Computed values

Hf$_{0.5}$Zr$_{0.5}$O$_2$ (Pca2₁) doped with Ti at 6.25% of the cation sublattice, (111)-oriented film at 0% biaxial strain, single Hf$_{15}$Zr$_{15}$Ti$_2$O$_{64}$ special quasirandom structure | r²SCAN+rVV10 (remark: not checked against measurements) | unit-cell dimension a: 5.244 Å | cell parameter b: 5.018 Å | lattice parameter c: 5.047 Å
180° (010) wall between ferroelectric domains of Pca21 orthorhombic Zr$_{0.806}$Ti$_{0.194}$O$_2$, continuous tetragonal order, polar layers lined up across the wall, single disorder realization, 216 sites | r²SCAN+rVV10 | lattice parameter a of a single domain: 5.277 Å | lattice constant b (of a single domain): 4.997 Å | lattice parameter c of a single domain: 5.039 Å
rutile TiO2 with 2 Ga for Ti and 2 interstitial Li in 8 formula units, lowest arrangement found, stress-free, space group C2, the ideal rutile cell's axes a ≤ b | DFT (LDA) (remark: not checked against measurements; functionals give different forms of the rutile cell) | length of lattice vector a: 4.561 Å | unit-cell edge length b: 4.721 Å | c: 2.893 Å | V/Z: 31.15 Å^3 | largest absolute difference between a cell angle and 90°: 0.2 deg
wurtzite-type Zn$_{0.67}$Mg$_{0.33}$O with strontium substituted on 8.33% of the cation sites, zero pressure, one Zn$_{28}$Mg$_{16}$Sr$_4$O$_{48}$ SQS | DFT (LDA) (remark: not checked against measurements) | unit-cell dimension a: 3.267 Å | lattice parameter c: 5.150 Å
wurtzite-type AlN with indium substituted on 33.3% of the cation sites, (0001)-oriented film at -2% biaxial strain, single Al$_{32}$In$_{16}$N$_{48}$ special quasirandom structure | DFT (r2SCAN) (remark: not checked against measurements) | unit-cell dimension a: 3.182 Å | lattice parameter c: 5.298 Å
wurtzite-type GaN with gadolinium substituted on 16.7% of the cation sites, zero pressure, one Ga$_{40}$Gd$_8$N$_{48}$ SQS | hybrid DFT (HSE06) (remark: not checked against measurements) | unit-cell dimension a: 3.300 Å | lattice parameter c: 5.272 Å
Nb2CAs MAX phase in P63/mmc | DFT (r2SCAN) | length of lattice vector a: 3.343 Å | c: 11.884 Å; vs experimental value: a = 3.31, c = 11.9 Å (MAX phase)
zinc blende ZnO with uncompensated vacancies on 4.17% of the O sites, stress-free, Zn48O46 cell | DFT (LDA) (remark: not checked against measurements) | unit-cell dimension a: 4.461 Å
(Mg, Ti)-codoped w-AlN with Mg on 8.33% and Ti on 8.33% of cation sites, zero pressure, one Al$_{40}$Mg$_4$Ti$_4$N$_{48}$ SQS | DFT-PBEsol (remark: not checked against measurements) | unit-cell dimension a: 3.156 Å | lattice parameter c: 4.984 Å
wurtzite-type Al$_{0.75}$Sc$_{0.25}$N with gallium substituted on 8.33% of the cation sites, (0001)-oriented film at -3% biaxial strain, single Al$_{32}$Sc$_{12}$Ga$_4$N$_{48}$ special quasirandom structure | DFT (r2SCAN) (remark: not checked against measurements) | unit-cell dimension a: 3.130 Å | lattice parameter c: 5.175 Å
wurtzite-type ZnS with cadmium substituted on 25% of the cation sites, zero pressure, one Zn$_{36}$Cd$_{12}$S$_{48}$ SQS | DFT-PBEsol (remark: not checked against measurements) | unit-cell dimension a: 3.865 Å | lattice parameter c: 6.329 Å
pyrite-type PdSb$_2$ | DFT (r2SCAN) | length of lattice vector a: 6.524 Å; vs experimental value: a = 6.452 Å (pyrite type)
zinc blende Al0.67Sc0.33N with B on 4.17% of the cation sites, stress-free, one quasi-random Al30Sc16B2N48 cell | r²SCAN+rVV10 (remark: not checked against measurements) | unit-cell dimension a: 4.501 Å
hexagonal AlN (layered, sheets fixed flat) with an average Sc cation-site occupancy of 33.3% and the dopants in successively filled adjacent layers perpendicular to c, Al$_{32}$Sc$_{16}$N$_{48}$ supercell, zero stress | DFT (LDA) | unit-cell dimension a: 3.441 Å | lattice parameter c: 4.170 Å
w-GaN:(Mg,O) with Mg substituting 8.33% of cations and O substituting 8.33% of anions, zero pressure, one Ga$_{44}$Mg$_4$N$_{44}$O$_4$ SQS | DFT (r2SCAN) (remark: not checked against measurements) | unit-cell dimension a: 3.195 Å | lattice parameter c: 5.190 Å
O-deficient orthorhombic Pca2_1 ZrO$_2$ with uncompensated vacancies on 6.25% of the O sites, Zr$_{32}$O$_{60}$ supercell, zero stress | DFT (LDA) (remark: not checked against measurements) | unit-cell dimension a: 5.213 Å | cell parameter b: 5.021 Å | lattice parameter c: 4.980 Å
polar orthorhombic (Pca21) Hf0.5Zr0.5O2 with La on 12.5% of the cation sites, Si on 6.25% of the cation sites and compensating vacancies on 3.12% of the O sites, stress-free, one quasi-random Hf13Zr13La4Si2O62 cell | DFT-PBEsol (remark: not checked against measurements) | unit-cell dimension a: 5.334 Å | cell parameter b: 5.105 Å | lattice parameter c: 5.121 Å
ZrO$_2$ (Pca2₁) doped with Ti at 9.38% of the cation sublattice, zero pressure, one Zr$_{29}$Ti$_3$O$_{64}$ SQS | DFT (LDA) (remark: not checked against measurements) | unit-cell dimension a: 5.198 Å | cell parameter b: 4.983 Å | lattice parameter c: 5.008 Å
hexagonal RhTe in No. 194 | DFT-PBEsol | length of lattice vector a: 4.009 Å | c: 5.602 Å; vs experimental value: a = 3.99, c = 5.66 Å (NiAs type, X-ray diffraction)
Mg-substituted ZnO in the layered hexagonal phase, kept flat, with Mg at 33.3% cation-site occupancy, in-plane cell vectors of the wurtzite phase's (0001) plane scaled by +1% biaxial strain, one special quasi-random Zn$_{32}$Mg$_{16}$O$_{48}$ cell | DFT (LDA) (remark: not checked against measurements) | unit-cell dimension a: 3.237 Å | lattice parameter c: 4.581 Å
wurtzite-type AlN with lanthanum substituted on 33.3% of the cation sites, (0001)-oriented film at -2% biaxial strain, single Al$_{32}$La$_{16}$N$_{48}$ special quasirandom structure | r²SCAN+rVV10 (remark: not checked against measurements) | unit-cell dimension a: 3.310 Å | lattice parameter c: 5.494 Å
wurtzite AlN with Mg on 4.17% of the cation sites and O on 4.17% of the anion sites, stress-free, one quasi-random Al46Mg2N46O2 cell | hybrid DFT (HSE06) (remark: not checked against measurements) | unit-cell dimension a: 3.113 Å | lattice parameter c: 4.972 Å
(Zn, Sn)-codoped w-GaN with Zn on 16.7% and Sn on 16.7% of cation sites, zero pressure, one Ga$_{32}$Zn$_8$Sn$_8$N$_{48}$ SQS | DFT-PBEsol (remark: not checked against measurements) | unit-cell dimension a: 3.247 Å | lattice parameter c: 5.280 Å
L12 ScGa3 in Pm-3m | DFT (r2SCAN) | length of lattice vector a: 4.073 Å; vs experimental value: a = 4.092 Å (cubic AuCu3-type, powder X-ray diffraction)